Simulation summary

According to DFT (r2SCAN), Mg4CaSrO6 (space group C2/m) (biaxial ε∥ = +0.5%, (001) plane) has a cell volume per atom of 12 Å3/atom.
According to rVV10, O1-NiO2 (space group P-3m1) (remark: doubtful: it relaxed to a cell whose proportions differ from the given one's by over 8%) has a cell volume per atom of 10 Å3/atom.
According to DFT-PBEsol, CoSr2N2O8 (space group C2/m) has a largest atomic spin magnetic moment of 0.926 Bohr magnetons.
According to GFN1-xTB (tight binding), lonsdaleite (C) (space group P6_3/mmc) has a cell volume per atom of 6 Å3/atom. Experiment gives it a volume of 5.56 Å³/atom (diffraction).
At the hybrid DFT (HSE06) level, CdMg4Se3Te2 (space group Cm) shows a calculated band gap Eg of 2.4 eV.
According to PET-OMAD-S+D3(BJ) (machine-learned potential), Cd6S2SeTe3 (space group Cm) (ε_biax = +2% in the (001) plane, all other strains zero) has an energy difference ΔE with respect to the unstrained lattice of 7.967 meV atom⁻¹ and an average in-plane stress (σxx + σyy)/2 (tensile > 0) of 2.116 GPa.
At the DFT (r2SCAN) level, Bi4HgZnRb4Cs4 (space group C2/m) (remark: doubtful) shows a directionally averaged hole effective mass (harmonic mean) of 1.266 m_e.
At the SevenNet-l3i5 (machine-learned potential) level, CoPt5Mn2 (space group P3m1) shows a cell volume per atom of 14 Å3/atom.
At the SG4 level, Ba2SnO4 (space group Fddd) shows a softest optical mode frequency at q = 0 (negative if unstable) of 45.56 cm-1, an orientationally averaged electronic relative permittivity εr,∞ of 3.663 and a polarization-averaged long-wavelength refractive index of 1.914.
According to DFT-PBEsol, MnTiSe8 (space group P422) has a cell volume per atom of 21 Å3/atom.
According to r²SCAN+rVV10, Sn4Au2La3 (space group C2/m) has a ΔHf of -0.9 eV/atom.
At the DFT-PBEsol level, HfTa3O8 (space group P2/c) (remark: doubtful: the cells may differ in a second way, such as a distortion that only some of them made, so their differences needn't come from the stated change) shows a DOS near EF (about ±0.4 eV) of 0.500 states/eV per atom.
At the PET-OMat-S (machine-learned potential) level, Co6PdPtSi4 (space group Pm) shows a ΔHf of -0.5 eV/atom.
According to DFT (r2SCAN), ScTiPd6 (space group P4/mmm) (-1% biaxial strain in the (001) plane) has a strain component in the direction normal to (001) of 1.254 %.
At the MS0 level, InLi2Ce (space group P4/mmm) ([001]–[100] shear strain: +4.5%) shows a calculated band gap Eg of 0.0 eV.
According to DFT (r2SCAN), CrCoCu2O4 (space group P-3m1) (ferromagnetic alignment) has a largest atomic spin magnetic moment of 2.425 Bohr magnetons.
At the DFT-PBEsol level, α-V2Zn2O7 (space group C2/c) (at p = 4.5 GPa) shows an electron effective mass of 1.34 m_e.
At the GW (G₀W₀@HSE06) level, Bi2Si3O9 (space group P6_3/m) (at p = 8 GPa) shows a calculated band gap Eg of 6.0 eV.
At the rev-vdW-DF2+SOC level, H2Mn2O3 (space group P-3m1) (in the unit cell of H2Zn2O3) shows a magnetic moment of 1.4 μB/atom.
At the MACE-MPA-0 (machine-learned potential) level, orthorhombic CuSrO2 (+2% strain applied along the [010] axis) shows an energy difference ΔE with respect to the unstrained lattice of 2.112 meV atom⁻¹ and a uniaxial stress (tension positive) of 2.470 GPa.
According to DFT (LDA), TiMgCl6 (space group R-3) has a calculated Eg^dir of 1.957 eV.
According to DFT-PBEsol, Ru2VTi3Si4 (space group Amm2) (+3% [010] uniaxial strain, lateral dimensions fixed) has a magnetic moment of 0.0 μB/atom.
At the mBJ level, NbAlSr2O6 (space group P4/mmm) (+2% [001] uniaxial strain, lateral dimensions fixed) shows a calculated band gap Eg of 1.5 eV.
At the rSCAN level, Sr2CN2H2 (space group P-3m1) shows a ΔHf of -0.8 eV/atom.